| Crystal | System | Theory | Cell volume per atom [Å³/atom] | experiment |
|---|---|---|---|---|
| aluminum arsenide | +1% biaxial strain in the (111) plane | GFN1-xTB (tight binding) | 22 | unstrained AlAs (F-43m): volume = 22.67 Å³/atom (diffraction) |
| inverse perovskite Lu3InN | - | PET-OMAD-S (machine-learned potential) | 20 | volume = 20.39 Å³/atom (diffraction) |